Calculated properties

ordered Ge$_{0.5}$Si$_{0.5}$O$_{2}$ (#65), at 6 GPa
functional: WC
calculated band gap: 3.43 eV

Rb$_{2}$HfCl$_{2}$I$_{4}$ (#12)
functional: hybrid DFT (HSE06)
calculated band gap: 3.37 eV

In2S3 (C2/m)
functional: CAM-B3LYP+SOC
calculated band gap: 4.33 eV
experimental value: In2S3 (I41/amd): band gap = 2.12 eV (powder, optical characterisation)

CdAs2 (I4122), -4.5% biaxial strain in the (110) plane
functional: DD-r2SCANH
calculated band gap: 1.09 eV
experimental value: unstrained CdAs2 (I4122): band gap = 1.0 eV (approximate value, crystalline)

BI$_{3}$ (#176), at 8 GPa
functional: DD-RSH-CAM
calculated band gap: 2.93 eV

Cr$_{3}$Si (#223), -1% biaxial strain in the (111) plane
functional: hybrid DFT (HSE06)
calculated band gap: 0.00 eV
experimental value: unstrained Cr3Si (A15, Pm-3n): band gap = 0 eV (metallic, no gap)

ZnCd$_{4}$SeTe$_{4}$ (#44)
functional: hybrid DFT (HSE06)
calculated band gap: 1.45 eV

AlBiO$_{3}$ (#12), +2% biaxial strain in the (001) plane
functional: hybrid DFT (HSE06)
calculated band gap: 3.79 eV

BN (P-6m2)
functional: DFT (LDA)
calculated band gap: 4.18 eV
experimental value: optical gap = 6.04 eV (deep-UV cryogenic micro-photoluminescence of the exciton)

Ba$_{3}$SrNb$_{2}$O$_{9}$ (#164), -3% biaxial strain in the (10-10) plane
functional: SCAN0
calculated band gap: 5.52 eV

PtRu$_{3}$ (#221)
functional: DFT (LDA)
calculated band gap: 0.00 eV

AgTlSe$_{2}$ (#166), +2.4% biaxial strain in the (11-20) plane
functional: hybrid DFT (HSE06)
remark: doubtful: the cells may differ in a second way, such as a distortion that only some of them made, so their differences needn't come from the stated change
calculated band gap: 0.00 eV
experimental value: unstrained AgTlSe2 (phase not stated): band gap = 0.72 eV

InSb$_{2}$AlP$_{3}$As (#38)
functional: HSEsol
calculated band gap: 0.00 eV

CdGa$_{4}$P$_{4}$Te (#160)
functional: hybrid DFT (HSE06)
calculated band gap: 0.73 eV

BeCdSeTe (#25), +1.5% uniaxial strain along [001], other dimensions held
functional: GLLB-SC
calculated band gap: 1.77 eV

Sn$_{3}$S$_{5}$Te (#8), on the lattice of W3S5Te
functional: mBEEF
calculated band gap: 0.00 eV